Simulation summary

When cubic Ba2TlSbO6 [Fm-3m] (-3% biaxial strain in the (001) plane) is calculated with mBJ, the computed smallest direct gap is 1.319 eV. We ran r2SCAN+rVV10 on trigonal NbPt4S6Se4 [P3m1] (+2.4% uniaxial strain along [11-20]) and found that its volume is 20.2 Å³ per atom. We ran SevenNet-l3i5 (machine-learned potential) on tetragonal BaCoSn3 [I4mm] and found that its elastic constant C44 is 13.53 GPa, its Poisson's ratio (Hill average) is 0.369, its longitudinal speed of sound in a polycrystal is 3.398 km/s, its transverse speed of sound in a polycrystal is 1.547 km/s and its elastic Debye temperature is 174.9 K. We ran HLE17 on orthorhombic Nb3WCo2Ge3 [Amm2] and found that its density of states within about 0.2 eV of the Fermi level is 0.554 states/eV per atom, its spin polarisation near the Fermi level is 10.49 % and its largest spin moment on one atom is 0.713 μB. When trigonal Cd2ZnS2Se [P3m1] (at 4.5 GPa) is calculated with r2SCAN, the hole mass (harmonic mean over directions) is 0.373 m_e. When wurtzite-stannite CZSiS is calculated with HSE06, the computed band gap is 2.71 eV. As measured, it has a band gap of 3.04 eV (orthorhombic, wurtzite-derived). When VMoB2 [Pm] is calculated with PBEsol, the density of states within about 0.4 eV of the Fermi level is 0.451 states/eV per atom. When rhombohedral AlBSb2 [R3m] is calculated with PET-MAD-S 1.6 (machine-learned potential), the elastic constant C44 is 35.84 GPa, the Poisson's ratio (Hill average) is 0.246, the Vickers hardness (empirical estimate) is 6.193 GPa, the longitudinal speed of sound in a polycrystal is 4.957 km/s, the transverse speed of sound in a polycrystal is 2.876 km/s and the elastic Debye temperature is 331.5 K. We ran PBEsol+DMFT on monoclinic CrSbS2 [C2/m] and found that its largest lasting moment of a d shell in the paramagnet is 3.068 μB and its largest instantaneous moment of a d shell is 3.293 μB. When CaFeNiSi2 [I-4m2] (-3% biaxial strain in the (001) plane) is calculated with rSCAN, the density of states within about 0.2 eV of the Fermi level is 0.386 states/eV per atom. We ran revPBE0 on tetragonal Ba2Sc2O5 [P4/mmm] and found that its computed smallest direct gap is 3.805 eV. We ran r2SCAN+D3(BJ) on monoclinic ordered ZrTe1.25S0.75 [Cm] (remark: doubtful: the average over energy may be far from the value at the Fermi level itself, and can even change the other way) and found that its density of states within about 0.4 eV of the Fermi level is 0.177 states/eV per atom. We ran HSE06 on tetragonal Pb8S3Se4Te [P4/mmm] (remark: doubtful: it includes the strain energy of another functional's geometry) and found that its formation energy is -0.54 eV per atom. When In5Ga2AsSb6 [R3m] is calculated with PBEsol, the volume is 32.0 Å³ per atom. We ran rigid-ion Morse (force field) on tialite (dialuminium titanium pentaoxide) (-2.4% biaxial strain in the (001) plane) (remark: doubtful: it relaxed to a cell whose proportions differ from the given one's by over 8%) and found that its volume is 10.0 Å³ per atom. We ran MACE-MPA-0 (machine-learned potential) on monoclinic Ba3SrCu2O6 [C2] and found that its volume is 16.9 Å³ per atom. When orthorhombic Al8N2P4SbAs [Fmm2] is calculated with r2SCAN, the volume is 18.5 Å³ per atom. When cubic Mn2PtIn [F-43m] is calculated with PBEsol+DMFT, the largest lasting moment of a d shell in the paramagnet is 3.702 μB and the largest instantaneous moment of a d shell is 3.830 μB. When TaNbV2O6 [R3] (spins alternating (0001) planes) is calculated with rMS-RPBEl, the magnetic moment is 0.20 μB per atom. We ran HSE06 on hexagonal HfZrAsP [P-6m2] (remark: without LO-TO splitting) and found that its highest zone-center phonon is 388 cm⁻¹. We ran HSE06 on monoclinic zinc antimonate [C2/m] (at 10 GPa) and found that its computed band gap is 2.69 eV. In experiments on ZnSb2O6 (P42/mnm) at ambient pressure, the band gap is 3.35 eV (powder, UV-vis diffuse reflectance). We ran r2SCAN on monoclinic HfZr5C3N3 [Cm] (-2.4% biaxial strain in the (001) plane) and found that its lattice constant a is 12.10 Å, its lattice constant b is 3.150 Å, its lattice constant c is 7.987 Å, its density is 8.154 g/cm³, its mean distance to the nearest neighbour is 2.254 Å and its shortest distance from C to its first shell of neighbours is 2.240 Å. When Co2ZrSi2 [I4/mmm] is calculated with r2SCAN, the lattice constant a is 3.719 Å, the lattice constant c is 9.601 Å, the density is 6.634 g/cm³ and the mean distance to the nearest neighbour is 2.356 Å. When orthorhombic SrCuCrS3 [Cmcm] (spins parallel) is calculated with r2SCAN, the magnetic moment is 0.50 μB per atom.